Computed values

- MoTe2 (P-6m2), free-standing 2D crystal, 4-layer: DFT (LDA) conduction band minimum below the vacuum level 4.02 eV; vs lab value: MoTe2 (P63/mmc): electron affinity = 4.14 eV (film, 5.6 nm, UPS valence edge combined with the Tauc gap)